{"formula": "NH4Cl", "sg": "P-43m", "experimental value": "NH4Cl (solid, Pm-3m): bulk modulus = 17.8 GPa (single crystal, 298 K, from single-crystal elastic constants, cubic)", "xc": "DFT-r2SCAN", "bulk modulus [GPa]": 26}
{"formula": "alpha-InCuSe₂", "experimental value": "bulk modulus = 72 GPa (X-ray diffraction in a diamond anvil cell)", "xc": "DFT-HSE06", "bulk modulus [GPa]": 57}
{"formula": "tetragonal Li₂B₄O₇", "sg": "No. 110", "xc": "vdW-DF-cx, Reuss's bound, as under hydrostatic pressure", "bulk modulus [GPa]": 36}
{"formula": "smithsonite (ZnCO3)", "sg": "R-3c", "experimental value": "bulk modulus = 124 GPa (compression equation of state)", "xc": "vdW-DF3-opt2, Reuss's bound, as under hydrostatic pressure", "bulk modulus [GPa]": 122}
{"formula": "cubic perovskite MgKF₃", "experimental value": "bulk modulus = 75.1 GPa (adiabatic)", "xc": "B3LYP", "bulk modulus [GPa]": 72}
{"formula": "delafossite CrCuO₂", "experimental value": "bulk modulus = 156.7 GPa (powder, high-pressure X-ray diffraction)", "xc": "vdW-DF-cx, Reuss's bound, as under hydrostatic pressure", "bulk modulus [GPa]": 133}
{"formula": "A15 Cr₃Si", "xc": "vdW-DF3-opt2", "bulk modulus [GPa]": 257}
{"formula": "rock-salt EuTe", "sg": "No. 225", "experimental value": "bulk modulus = 40 GPa (high-pressure compression)", "xc": "vdW-DF3-opt2", "bulk modulus [GPa]": 38}
{"formula": "Ta4AlC3", "sg": "P63/mmc", "experimental value": "bulk modulus = 261 GPa (high-pressure X-ray diffraction)", "xc": "DFT (LDA)", "bulk modulus [GPa]": 262}
{"formula": "orthorhombic KCN", "sg": "No. 59", "experimental value": "KCN (cubic, Fm-3m): bulk modulus = 14.3 GPa (single crystal, 298 K, derived from single-crystal elastic constants)", "xc": "revPBE+D3", "bulk modulus [GPa]": 15}
{"formula": "AlB2-type MgB₂", "sg": "No. 191", "experimental value": "bulk modulus = 155 GPa (hexagonal MgB2 (AlB2 type), powder, 300 K, synchrotron x-ray diffraction in diamond anvil cell)", "xc": "PBE, Reuss's bound, as under hydrostatic pressure", "bulk modulus [GPa]": 144}
{"formula": "AlB2-type ZrB2", "sg": "P6/mmm", "experimental value": "bulk modulus = 218 GPa", "xc": "revTPSS", "bulk modulus [GPa]": 250}
{"formula": "rock-salt TaC", "experimental value": "bulk modulus = 283 GPa (rock salt, single crystal, from measured single-crystal elastic constants)", "xc": "DFT-HSE06", "bulk modulus [GPa]": 354}
{"formula": "orthorhombic rubidium copper chloride (Rb₂CuCl₄)", "sg": "No. 64", "xc": "PBE, Reuss's bound, as under hydrostatic pressure", "bulk modulus [GPa]": 13}
{"formula": "reedmergnerite (NaSi₃BO₈)", "experimental value": "bulk modulus = 69.8 GPa (triclinic feldspar, B ordered in T1o, single crystal, 300 K, high-pressure single-crystal X-ray diffraction)", "xc": "PET-MAD, Reuss's bound at 300 K, on a structure that the potential relaxed and DFT didn't", "bulk modulus [GPa]": 64}
{"formula": "rutile NiF₂", "experimental value": "bulk modulus = 119 GPa", "xc": "DFT-r2SCAN", "bulk modulus [GPa]": 127}